Calculated properties

According to revPBE, Si3Ge2Sn (P3m1) (remark: doubtful: it includes the strain energy of another functional's geometry) has a heat of formation of 0.1 eV atom⁻¹.
According to MACE-MPA-0 (machine-learned potential), Ti2NbN3 (P-3m1) (remark: without LO-TO splitting) has a highest optical phonon frequency at Γ of 551 1/cm.
Experiment gives GaTe (C2/m) an ionisation energy of 4.95 eV. According to PBE+D3(BJ), an ultrathin sheet of h-gallium telluride (thickness of 2 layers) has an ionization potential (IP) of 4.9 eV.
According to DFT (LDA), the Ge3SSeTe(11-20) surface (P3m1) (5.9 Å thick layer) (remark: doubtful: it includes the strain energy of another functional's geometry) has a γ_surf of 0.5 J m⁻².
In the lab, bulk InS (Pnnm) shows a smallest direct gap of 2.45 eV (single crystal, 290 K, electroreflectance). At the DFT (LDA) level, an ultrathin sheet of indium monosulfide (InS) (R3m) (thickness of 2 layers) shows a theoretical direct band gap of 1.212 eV.
According to WC, the (010) surface of In2GaPAs2 (Cm) (4.2 Å film) has an ionization potential (IP) of 5.2 eV.
At the DFT-PBE level, PtSeS (P2_1/c) (remark: doubtful: it relaxed to a cell whose proportions differ from the given one's by over 8%) shows a heat of formation of -0.3 eV atom⁻¹.
At the DFT (r2SCAN) level, a neutral v_O center (next to 1 Nb, 1 Ru and 1 Ti) in TiRu2NbO8 (Cmmm) (24 atoms/cell) shows an avg. 1NN radial relaxation around the defect (+ outward, − inward) of -0.022 Å and a maximum host-atom displacement Δr_max of 0.364 Å.
At the DFT-PBEsol level, TaWC (P3m1) shows an a-axis lattice constant of 3.075 Å, a unit cell dimension c of 4.743 Å, a mass per unit volume of 16.11 g/cc, a mean nearest-neighbour (NN) spacing of 2.135 Å and a min. internuclear distance of 2.120 Å.
As measured, bulk InN (wurtzite, P63mc) has a band gap of 0.7 eV (298 K, approximate). According to PW91, the wurtzite indium nitride(11-20) surface (7.2 Å thick layer) has a theoretical direct band gap of 0.621 eV.
According to DFT-PBEsol, the NbCrN(100) surface (P4/nmm) (7.5 Å thick layer) (remark: doubtful: the cells may be in different spin or electronic states, so their differences needn't come from the stated change) has a D(E) averaged from about 0.2 eV below to about 0.2 eV above E_F of 0.603 states/eV per atom.
At the hybrid DFT (HSE06) level, the ordered Ga0.2Al0.8P(11-20) surface (R3m) (7.8 Å thick layer) shows an ionization potential (IP) of 6.2 eV.
At the DFT (r2SCAN) level, S substituting for N (site 8 of 8) in GeSi5N8 (Pm) (1 in 24) shows a theoretical maximum gap around the Fermi energy of 3.686 eV and a theoretical HOMO-LUMO gap of 0.000 eV.
At the DFT-PBEsol level, an In_Si center (site 5 of 5) in W3GeSi5 (Cm) (on 1 of 15 sublattice sites) shows an a-axis lattice constant of 8.608 Å, a lattice parameter b of 3.237 Å, a unit cell dimension c of 9.729 Å, an avg. dopant–NN distance (10 neighbors) of 2.716 Å and a relative variation of the volume per atom of 2.325 %.
As measured, SnO2 (cassiterite, P42/mnm) has a density of 6.95 g/cm³ (single crystal). At the DFT (LDA) level, anatase-type tin dioxide shows an a-axis lattice constant of 3.979 Å, a unit cell dimension c of 10.21 Å, a mass per unit volume of 6.194 g/cc, a mean nearest-neighbour (NN) spacing of 2.047 Å and a min. internuclear distance of 2.047 Å.
At the DFT-PBEsol level, a neutral Be_Au center in AuBe (P2_13) (32 atoms/cell) (remark: doubtful: the average over energy may be far from the value at the Fermi level itself, and can even change the other way) shows a D(E) averaged from about 0.4 eV below to about 0.4 eV above E_F of 0.172 states/eV per atom.
At the MACE-MPA-0 (machine-learned potential) level, ZrTi2NbN4 (R3m) (remark: without LO-TO splitting) shows a highest optical phonon frequency at Γ of 539 1/cm.
At the DFT (r2SCAN) level, the (010) surface of Ga2Al3P5 (Cm) (7.7 Å film) shows an electron affinity (EA) of 4.2 eV.
According to HSE06@PBE, tetragonal barium tetrafluorostannate has a theoretical direct band gap of 4.501 eV.
According to DFT (r2SCAN), a S_As center (site 1 of 5) in In6As5Sb (P3m1) (on 1 of 15 sublattice sites) has a theoretical HOMO-LUMO gap of 0.000 eV.
According to DFT-PBE, the (010) surface of Ni2GeSi (P21/m) (5.1 Å film) has an E_vac − E_F of 4.5 eV.
According to DFT (r2SCAN), the Mo6C5(110) surface (C2/m) (13.2 Å thick layer) has a mean nearest-neighbour (NN) spacing of 2.044 Å, a film thickness t from the outermost nuclear positions of 11.77 Å and a min. internuclear distance of 1.933 Å.
At the PET-MAD-S 1.6 (machine-learned potential) level, Pt2S2SeTe (P3m1) (remark: doubtful: it includes the strain energy of another functional's geometry) shows a heat of formation of -0.4 eV atom⁻¹.
According to PBE+D3(BJ), Ti2N2ClBr (R3m) has an effective mass of electrons of 1.37 m₀.